Calculated properties

r²SCAN predicts that Co2RhSc3Ge3 [Amm2, No. 38] has an a-axis lattice constant of 3.814 Å, a lattice parameter b of 11.15 Å, a length of lattice vector c of 6.578 Å, a density of 6.810 g/cm³ and an avg. NN distance rNN of 2.539 Å.

PBEsol gives AlB2-type CrB2 [P6/mmm, No. 191] (under biaxial strain of -1% in the (0001) plane) a cell volume per atom of 7 Å3/atom. In experiments on unstrained CrB2 (P6/mmm), the volume is 7.82 Å³/atom (diffraction).

LDA predicts that cubic double perovskite NbYBa2O6 (under biaxial strain of +2.4% in the (001) plane) (remark: doubtful) has a direction-averaged hole mass mh (harmonic mean) of 1.402 mₑ.

r²SCAN predicts that CdNi7 [Fm-3m, No. 225] (remark: doubtful) has a G_VRH of 82.84 GPa, a polycrystalline Young's modulus (Hill) of 216.6 GPa, a C11 of 250.7 GPa, a C12 of 155.1 GPa, a C44 of 119.7 GPa and a ν (Hill average) of 0.307.

GFN1-xTB (tight binding) gives Al2Ga2SbAs3 [P3m1, No. 156] (remark: without LO-TO splitting) a maximum zone-center phonon frequency (no LO-TO splitting) of 376 cm⁻¹.

OFR2 predicts that Pd7Mo [I4/mmm, No. 139] (under biaxial strain of -0.75% in the (100) plane) has a N(E) within ~0.2 eV of EF of 0.912 states/eV per atom.

LDA gives GaAlAsSb [P2/m] a calculated band gap of 0.0 eV.

WC predicts that Fe [Fm-3m, No. 225] (+1.5% uniaxial strain parallel to [111]) (remark: doubtful: differences from other cells or methods may come from unequal k-meshes, smearings or other settings) has a highest spin magnetic moment among all atomic sites of 0.420 μB. When unstrained Fe (γ (fcc)) is measured, the ordered moment is 0.7 μB (for Fe, precipitates in fcc copper, 1.5-4.6 K, neutron diffraction).

rVV10 predicts that C18H10Te4 [P-1, No. 2] (at a pressure of 3 GPa) has a calculated band gap of 0.0 eV.

vdW-DF3-opt1 predicts that CO2 [P4_2/mnm, No. 136] (at a pressure of 1 GPa) (remark: without LO-TO splitting) has a maximum zone-center phonon frequency (no LO-TO splitting) of 2325 cm⁻¹. When CO2 (alpha-CO2 (cubic), Pa-3) is measured, the highest zone-centre phonon is 2344 cm⁻¹ (film, 65 K, infrared transmission spectroscopy).

HSE06 predicts that Heusler MnCo2Si [Fm-3m] (+1% biaxial strain in the (111) plane) has a N(E) within ~0.2 eV of EF of 0.218 states/eV per atom, a spin polarisation near the Fermi level of 56.20 % and a highest spin magnetic moment among all atomic sites of 3.459 μB. Experimentally, unstrained MnCo2Si (Heusler, Fm-3m) has an ordered moment of 3.57 μB (for Mn).

PBEsol gives beta-ZnB4O7 a ΔEf of -2.4 eV/atom.

SevenNet-0 (machine-learned potential) predicts that Hg3SnS4 [Pmm2, No. 25] has a ΔEf of -0.2 eV/atom.

HSE06 gives Co4MoTa [P-3m1, No. 164] a N(E) within ~0.4 eV of EF of 0.487 states/eV per atom, a spin polarisation near the Fermi level of -13.00 % and a highest spin magnetic moment among all atomic sites of 2.221 μB.

MS0 gives Ni3Pt3GeSi2 [I-4m2, No. 119] (at a pressure of 8 GPa) a N(E) within ~0.2 eV of EF of 0.303 states/eV per atom.

PBEsol+DMFT gives AlCrLa2O6 [P4/mmm, No. 123] (constrained to the Ac2CrAlO6 lattice) a calculated band gap of 2.1 eV.